Calculations on a neutral Hf vacancy in TiHfCN in R3m (28-atom cell, from the pure elements) with DFT (PBEsol) yield a formation energy of 5.79 eV.
Calculations on the (1 1 0) MnFe surface in #123 (thickness t = 6.9 Å) with MACE-MPA-0 (machine-learned potential) yield a surface energy of 2.81 J/m2.
With MACE-MPA-0 (machine-learned potential), we obtain for Ti$_4$MoW$_3$C$_4$N$_4$ in #156 a bulk modulus of 291 GPa.
With WC, we obtain for the (1 0 0) RbO surface in #71 (thickness t = 6.2 Å) (remark: doubtful: it includes the strain energy of another functional's geometry) a surface energy of 0.43 J/m2.
Calculations on the (110) surface of CoCu2 in I4/mmm (5.2 Å film) with r2SCAN meta-GGA yield a work function of 4.57 eV.
With DFT (PBEsol), we obtain for Cu substituting for Ni (site 2 of 2) in Co2NiAg in P3m1 (12.5% Cu) a density of states within about 0.4 eV of the Fermi level of 1.052 states/eV per atom, a spin polarisation near the Fermi level of -69.49 %, a net spin moment of the cell of 31.6 μB and a largest spin moment on one atom of 1.742 μB.
Calculations on Cd$_6$Te$_2$S$_3$Se in #8 with vdW-DF yield a formation energy of -0.64 eV/atom.
Calculations on a neutral sulfur-on-gallium antisite defect (S$_{\mathrm{Ga}}$) (next to 1 Ga and 3 Se) in a sheet of Ga$_2$SeS (36 atoms/cell) with DFT-LDA yield a calculated widest gap near the Fermi level of 1.462 eV and a calculated gap between filled and empty levels of 0.000 eV.
Calculations on the (0 1 0) InGaAlP$_3$ surface in #8 (thickness t = 4.0 Å) with PET-OMat-S+D3(BJ) (machine-learned potential) yield a surface energy of 0.82 J/m2.
Calculations on hexagonal antiperovskite Ba$_3$NBi with PET-OMAD-S (machine-learned potential) yield a volume of 33.4 Å³/atom.
Calculations on a (10$\bar{1}$0) slab of lithium-intercalated graphite (LiC$_6$) (thickness t = 11.2 Å) with DFT (PBEsol) yield a density of states within about 0.2 eV of the Fermi level of 0.282 states/eV per atom.
With DFT (PBEsol), we obtain for the (1 0 0) MnP-type NiSi surface in #62 (thickness t = 7.7 Å) (remark: doubtful) a density of states within about 0.2 eV of the Fermi level of 0.562 states/eV per atom.
In experiments on AlCu (C2/m), the volume is 14.03 Å³/atom (diffraction). Calculations on AlCu in #123 with DFT (PBEsol) yield a volume of 13.0 Å³/atom.
Calculations on tin incorporated on the aluminum sublattice (Sn$_{\mathrm{Al}}$) (site 1 of 3) in GaAlAs$_2$ in #1 (on 1 of 6 sublattice sites) with DFT (PBE) (remark: doubtful) yield a substitution energy of 1.56 eV.
Calculations on the (1 0 0) TaW surface in #65 (thickness t = 4.9 Å) with r2SCAN meta-GGA (remark: doubtful: it includes the strain energy of another functional's geometry) yield a surface energy of 3.61 J/m2.
With r2SCAN meta-GGA, we obtain for Cu$_2$NiSn in #11 a density of states within about 0.2 eV of the Fermi level of 0.404 states/eV per atom.
With DFT (PBE), we obtain for Pb4SO3 in Pm a hole mass (harmonic mean over directions) of 1.403 m_e.
Calculations on a neutral aluminum-on-gallium antisite defect (Al$_{\mathrm{Ga}}$) (next to 1 Al and 3 Se) in a sheet of Al$_5$Ga$_3$Te$_4$Se$_4$ (32 atoms/cell) with DFT (PBEsol) yield a calculated widest gap near the Fermi level of 1.302 eV and a calculated gap between filled and empty levels of 1.302 eV.
Calculations on CsCl-type RhIn in #221 with SCAN (remark: doubtful: it includes the strain energy of another functional's geometry) yield a formation energy of -0.49 eV/atom.
Calculations on the (10$\bar{1}$0) ZrN surface in #194 (thickness t = 5.5 Å) with DFT (PBE) yield a density of states within about 0.2 eV of the Fermi level of 0.234 states/eV per atom.
Calculations on the (11$\bar{2}$0) 3R-CuYO$_2$ surface (thickness t = 3.5 Å) with DFT (PBEsol) yield an ionization energy of 4.79 eV.
With r2SCAN meta-GGA, we obtain for the neutral magnesium vacancy (V$_{\mathrm{Mg}}$) (next to 6 Mg and 6 Sn) in Mg$_2$Sn in #189 (Sn-rich environment, 36 atoms per supercell) a formation energy of 0.28 eV.
With DFT (PBE), we obtain for oxygen incorporated on the carbon sublattice (O$_{\mathrm{C}}$) in ScTaC$_2$ in #166 (on 1 of 14 sublattice sites) a lattice constant a of 3.202 Å, a lattice constant c of 15.92 Å, a mean distance from the doped site to its 6 nearest neighbours of 2.335 Å and a change in volume per atom of 0.080 %.
Calculations on TiV$_3$O$_8$ in #65 with DFT (PBE) yield a density of states within about 0.4 eV of the Fermi level of 0.478 states/eV per atom, a spin polarisation near the Fermi level of 88.70 % and a largest spin moment on one atom of 0.811 μB.
Calculations on Sn$_4$SSe$_2$Te in #6 with HSE06@PBE yield a calculated band gap of 0.85 eV.
Calculations on an atomically thin sheet of SnGeCr$_2$Te$_6$ with PW91 yield a largest spin moment on one atom of 3.434 μB.
Calculations on In2Ga2PAs3 in R3m with DFT-LDA yield a calculated gap between filled and empty levels of 0.000 eV.
With DFT (PBE), we obtain for the (10-10) surface of CrFeTe2 in P-3m1 (3.5 Å film) a density of states within about 0.2 eV of the Fermi level of 0.569 states/eV per atom, a spin polarisation near the Fermi level of -34.30 % and a largest spin moment on one atom of 3.547 μB.
With DFT (PBEsol), we obtain for GeSi$_4$ in #12 a lattice constant a of 6.719 Å, a lattice constant b of 3.879 Å and a lattice constant c of 15.99 Å.
Calculations on the (11$\bar{2}$0) SnPb$_3$C$_2$Ge$_2$ surface in #156 (thickness t = 4.1 Å) with DFT (PBE) yield an ionization energy of 4.52 eV.
Calculations on the (001) surface of MgGeO3 in C2/m (11.5 Å film) with rigid-ion Morse (force field) yield a surface energy of 1.36 J/m2.
With rVV10+U, we obtain for CdZnNbVO$_7$ in #1 (remark: doubtful: it includes the strain energy of another functional's geometry) an energy of mixing from CdZnV2O7 and CdZnNb2O7 in the C2 structure of -5.294 meV/atom.